MgLaTl (P-62m), uniaxial [11-20] strain of -1.6%
functional: DFT-PBEsol
elastic strain energy: 1.512 meV atom⁻¹
longitudinal stress in uniaxial tension (+) or compression (−): -1.092 GPa

HfTiC (R3m)
functional: SCAN
remark: doubtful: it includes the strain energy of another functional's geometry
formation energy per atom: -0.74 eV/atom

kyanite (Al2SiO5) (P-1)
functional: SevenNet-l3i5 (machine-learned potential)
volume per atom: 9.5 Å³ per atom
lab value: volume 9.19 Å³/atom (diffraction)

Al₂In₂BiAs₂Sb (Pmm2), uniaxial [010] strain of -2%
functional: DFT (LDA)
elastic strain energy: 2.551 meV atom⁻¹
longitudinal stress in uniaxial tension (+) or compression (−): -1.382 GPa

Heusler Ni₂MgSn
functional: DFT-PBEsol
volume per atom: 14.1 Å³ per atom
lab value: volume 14.17 Å³/atom (diffraction)

TaSi₄C₅ (P3m1)
functional: PET-OMat-S (machine-learned potential)
elastic constant C44: 75.41 GPa

Cu₂NiSn (Pm), +4.5% shear, axes [001] and [010]
functional: DFT (LDA)
theoretical E_gap: 0.00 eV

Cs2LiLaCl6 (P4/mmm), -2% biaxial strain in the (001) plane
functional: DFT-PBE
theoretical E_gap: 3.49 eV

Ag₂Mn₂O₃ (P4₃2₁2)
functional: PBE+U
net magnetic moment μ: 0.00 μB/atom

CaTl₂Si₂ (P4mm), (110) biaxial strain, ε = -1%
functional: SevenNet-0 (machine-learned potential)
volume per atom: 30.3 Å³ per atom

Ba₂InTaO₆ (P4/mmm)
functional: DFT-PBE
remark: doubtful
conduction-band effective mass: 0.47 m0

Li3SbS4 (I-43m)
functional: MACE-MPA-0 (machine-learned potential)
volume per atom: 19.8 Å³ per atom

MgZnTe₂ (Cm)
functional: DFT (LDA)
total energy with respect to the Cm configuration with 58% unlike-atom pairs: 9.091 meV atom⁻¹

Mg3Zn2CdS3Se3 (P31m), -2.4% uniaxial strain along [0001]
functional: DFT-PBEsol
avg. transverse strain ε_T: 0.723 %

Ta₃Nb₄Ru₇ (P4mm), biaxially strained by +2.25% in the (001) plane, cell otherwise fixed
functional: DFT-PBE
remark: doubtful
elastic strain energy: 22.96 meV atom⁻¹

WMoS₄ (P-6m2), uniaxial [0001] strain of +0.5%
functional: PET-OMAD-S+D3(BJ) (machine-learned potential)
elastic strain energy: 0.118 meV atom⁻¹
longitudinal stress in uniaxial tension (+) or compression (−): 0.463 GPa

A15 Nb₃Pt, P = 2 GPa
functional: PET-OMat-S (machine-learned potential)
volume per atom: 17.4 Å³ per atom
lab value: Nb3Pt (Pm-3n) at ambient pressure: volume 17.16 Å³/atom (diffraction)

GaSb (I-4m2)
functional: optB88-vdW
DOS within ~0.2 eV of E_F: 0.427 states/eV per atom
mean Fermi speed: 11.11 10⁵ m/s

In₄Ga₂PAs₅ (C2)
functional: SevenNet-0 (machine-learned potential)
Hill shear modulus: 20.51 GPa
Hill-averaged Young's modulus: 53.81 GPa

CdSnN₂ (P3m1)
functional: SevenNet-l3i5 (machine-learned potential)
Hill shear modulus: 35.07 GPa
Hill-averaged Young's modulus: 95.10 GPa
elastic constant C11: 154.1 GPa
elastic constant C12: 88.83 GPa
elastic constant C13: 76.74 GPa
elastic constant C33: 200.6 GPa

Zr₄WC₅ (R-3m), uniaxial [0001] strain of +3%
functional: DFT-r2SCAN
DOS within ~0.2 eV of E_F: 0.190 states/eV per atom

Ti₂CoCu (P4/mmm), (100) biaxial strain, ε = -1%
functional: DFT-PBE
theoretical E_gap: 0.00 eV

Mg3Ti2O7 (Cmc21)
functional: PW91
direction-averaged hole mass m_h (harmonic mean): 1.025 m0

HfZrTi₂O₈ (C222), uniaxial [010] strain of -1.5%
functional: mBJ
theoretical smallest direct gap: 3.137 eV

W3MoO12 (P4/mmm)
functional: DFT-PBE
theoretical smallest direct gap: 0.340 eV

Na3As-type Rb₃Sb, -4.5% strain along the [1-100] axis, no transverse cell relaxation
functional: PBE0@PBE
remark: doubtful: the step to a band edge, which was taken from another method's bands, may not hold here
theoretical E_gap: 1.29 eV
lab value: Rb3Sb (cubic): band gap 1.0 eV (p-type)

Se (C2/m), P = 1.5 GPa
functional: DFT (LDA)
mean Fermi speed: 6.242 10⁵ m/s

InGa2AlSb4 (Pmm2)
functional: DFT (LDA)
remark: doubtful: the gap is so narrow that the bands may be inverted
direction-averaged hole mass m_h (harmonic mean): 0.041 m0

Ti₄CN₃ (C2/m), (001) biaxial strain, ε = +0.75%
functional: GFN1-xTB (tight binding)
elastic strain energy: 1.571 meV atom⁻¹
mean in-plane stress σ_∥ (positive = tensile): 2.945 GPa

4H-SnS₂ (P6₃mc), biaxially strained by +1.6% in the (0001) plane, cell otherwise fixed
functional: PBE+D3(BJ)
elastic strain energy: 5.478 meV atom⁻¹
mean in-plane stress σ_∥ (positive = tensile): 2.336 GPa

Ga₃Al₂As₃Sb₂ (R3m)
functional: PET-OMat-S (machine-learned potential)
formation energy per atom: -0.25 eV/atom

CoNi7Ge4Si4 (Pm)
functional: DFT (LDA)
DOS within ~0.4 eV of E_F: 0.314 states/eV per atom